Pt7ScBa2As3 (space group I-4m2, no. 119) by r2SCAN -> density 12.30 g/cm³, energy above competing phases 31 meV/atom, cohesive energy 5.29 eV/atom, states at Fermi level 0.38 per eV per atom
KGe3As3 (space group Pnma, no. 62) by HSEsol -> theoretical band gap 1.38 eV
Mo2Zn3O9 (space group P2_1/m, no. 11) by HSE06 -> volume 15.0 Å³/atom [experiment: volume 14.68 Å³/atom (diffraction)]
TiMo7 (space group P4/mmm), (201) surface by r2SCAN -> surface energy 3.21 J/m2
chalcopyrite silver indium ditelluride(110) surface by r²SCAN+rVV10 -> ionization potential 5.38 eV
2H delafossite CuYO2 by an optimally tuned hybrid (PBE-based) -> tuned share of exact exchange at short range 27.9 %, spread of the Wannier function that it's tuned on 1.23 Å²
AlInO3 (space group R-3, no. 148) by HSE06 -> theoretical least direct gap 4.54 eV, theoretical band gap with spin-orbit coupling 4.33 eV
LiYGe (space group F-43m) by r²SCAN+rVV10 -> formation energy -0.68 eV/atom
OsTa8 (space group I4/mmm, no. 139) by r2SCAN -> formation energy -0.16 eV/atom
AlMg2AsN4 (space group Pmn2_1, no. 31) by HSE06 -> volume 11.5 Å³/atom
Y3SbO7 (space group Cmcm) by r2SCAN -> shear modulus 96 GPa, Young's modulus 242 GPa
Sc10C3Bi4 (space group I4/mmm, no. 139) by r2SCAN -> magnetic moment 0.00 μB/atom